Crystal  Symmetry  Case  Method  Remark  Result  experiment
CrSrI₆O₁₈  R3, no. 146  -  PBE+U  -  net magnetization 0.08 μB per atom  -
Zn₃Au₉Gd₅Si₄  P6̄, no. 174  -  PBE+U  -  unit-cell parameter a 10.48 Å; lattice constant c 4.328 Å  -
ScB₄N₅  R3m, no. 160  -  LDA  doubtful: it includes the strain energy of another functional's geometry  E_f -1.26 eV per atom  -
ordered NiPtGe₀.₅Si₁.₅  Pm, no. 6  +1.6% strain along [010], no Poisson relaxation  RPBE  -  E(ε) − E(0) 2.297 meV atom⁻¹; uniaxial stress (tension positive) 3.069 GPa  -
GeBiSb₃S₇  P3m1, no. 156  -  r²SCAN  -  conduction-band effective mass 0.23 m0  -
AlCu₆Ir  R3̄m, no. 166  -  LDA  -  volume per atom 11.8 Å³/atom  -
MoHfLi₂O₆  R3, no. 146  uniaxial strain ∥ [0001]: -1.5%  PBEsol  -  average lateral strain 0.453 %  -
WCrP2Cl2  P-6m2  -  rev-vdW-DF2  -  unit-cell parameter a 2.959 Å; lattice constant c 12.88 Å; volumetric mass density 6.269 g/cc; mean NN distance 2.443 Å; min. Cl–1NN distance 2.527 Å; maximum distance from Cl to its first-shell neighbors 2.527 Å  -
TaMoAs₃  C2/m, no. 12  -  PET-MAD-S 1.6 (machine-learned potential)  -  E_f -0.40 eV per atom  -
MgInLi₂  Fm3̄m, no. 225  under 2 GPa  WC  -  calculated VBM–CBM gap 0.00 eV  -
Al₂In₂S₅O  C2, no. 5  uniaxial strain ∥ [100]: +2%  r²SCAN  -  volume per atom 18.1 Å³/atom  -
ordered SrTi₀.₅Zr₀.₅O₃  P4/mmm, no. 123  under 6 GPa  PET-MAD-S 1.6 (machine-learned potential)  -  volume per atom 12.6 Å³/atom  -
beta-HfNBr  R3̄m, no. 166  -  r2SCAN+rVV10  without LO-TO splitting  ω_max(Γ) 621 cm-1  -
A15 Mo3Ga  Pm-3n  -  PBE  -  unit-cell parameter a 4.963 Å; volumetric mass density 9.713 g/cc; mean NN distance 2.555 Å; min. Ga–1NN distance 2.774 Å; maximum distance from Ga to its first-shell neighbors 2.774 Å  a = 4.939 Å (40 K, diffraction)
sphalerite ZnTe  -  +1% (001) biaxial strain, out-of-plane dimension fixed  PBE  -  calculated minimum direct energy gap 0.959 eV  unstrained ZnTe (F-43m): band gap = 2.26 eV
Ga2AlP2As  P3m1  +2% uniaxial strain along [1-100]  PBEsol  -  E(ε) − E(0) 3.183 meV atom⁻¹; uniaxial stress (tension positive) 2.472 GPa  -
alpha-Sn  -  (001) biaxial strain, ε = -0.75%  r²SCAN  without LO-TO splitting  ω_max(Γ) 191 cm-1  Sn (alpha (diamond cubic), Fd-3m): highest zone-centre phonon = 196.7 cm⁻¹ (film, 300 K, Raman mapping)
Ni₂CoPtB₂  Fmm2, no. 42  keeping the MnCoNi₂B₂ lattice  PBE  -  net magnetization 0.13 μB per atom  -
ordered WS₁.₇₅Se₀.₂₅  P3m1, no. 156  +1% (0001) biaxial strain, out-of-plane dimension fixed  PBE+D3(BJ)  -  mean NN distance 2.426 Å; min. W–1NN distance 2.410 Å; maximum distance from W to its first-shell neighbors 2.529 Å  -
W2MoS9  Cmmm  at 3 GPa  PET-OMAD-S (machine-learned potential)  -  volume per atom 26.0 Å³/atom  -
WNbS₄  -  sheet  PBEsol  -  work function Φ 5.95 eV  -
B1 CeN  -  -  LDA (VWN)+SOC  -  Fermi-surface average of v_F 1.878 10⁵ m/s  -
ordered Ta₀.₂₅Nb₀.₇₅N  Cmmm, no. 65  -  PET-OMat-S (machine-learned potential)  without LO-TO splitting  ω_max(Γ) 513 cm-1  -
Fe₂Cr  Fmmm, no. 69  (001) biaxial strain, ε = +1%  PBEsol  -  unit-cell parameter a 2.888 Å; b-axis length 3.907 Å; lattice constant c 11.68 Å; volumetric mass density 8.248 g/cc; mean NN distance 2.420 Å; min. Cr–1NN distance 2.420 Å  -